First-principles data

1. magnesium nickel hafnium oxide (MgNiHfO₄) (space group P4₁22): PBE+U lattice constant a 6.162 Å, lattice constant c 8.700 Å
2. Al₃AsSb₂ (space group P3m1), (101̄0) biaxial strain, ε = -3%: PBE0@PBE theoretical band gap 1.55 eV
3. strontium calcium titanium oxide (SrCaTi₂O₆) (space group I4̄2m), (001) biaxial strain, ε = +1.6%: DFT (r2SCAN) (remark: doubtful) hole mass (harmonic mean over directions) 1.840 m_e
4. SnGeSeTe, sheet, -0.8% uniaxial strain along a shortest lattice vector: rev-vdW-DF2 (remark: doubtful) electron affinity 3.55 eV
5. kalsilite KAlSiO₄ (space group P31c): rSCAN mean electron mass 0.50 electron masses
6. Mg₂Mn₂SSeTe₂ (space group P4mm): DFT (LDA) (remark: not the ground state; doubtful: it includes the strain energy of another functional's geometry) energy of formation -0.53 eV per atom
7. matlockite-type bismuthyl chloride, +1% axial strain in the [001] direction: DFT (LDA) volume 17.8 Å³ per atom [measured: unstrained BiOCl (P4/nmm): volume 18.49 Å³/atom (293 K, diffraction)]
8. Cd₆S₄SeTe (space group P3m1): PET-OMat-S (machine-learned potential) (remark: without LO-TO splitting) top optical phonon 275 cm⁻¹
9. lead cadmium tin telluride (Pb₂CdSn₃Te₆) (space group P4/mmm): MACE-MPA-0 (machine-learned potential) energy of formation -0.35 eV per atom
10. zircon-type ZrSiO₄: DFT (PBE) theoretical band gap 4.60 eV [measured: band gap 6.5 eV (body-centred tetragonal, approximate)]
11. ordered Ge₀.₅Si₀.₅O₂ (space group P2₁), (001) biaxial strain, ε = +2%: DFT (LDA) theoretical smallest direct gap 4.138 eV
12. palladium silicide (space group P6₃/mmc): PET-MAD-S 1.6 (machine-learned potential) volume 14.1 Å³ per atom [measured: Pd2Si (P-62m): volume 13.94 Å³/atom (diffraction)]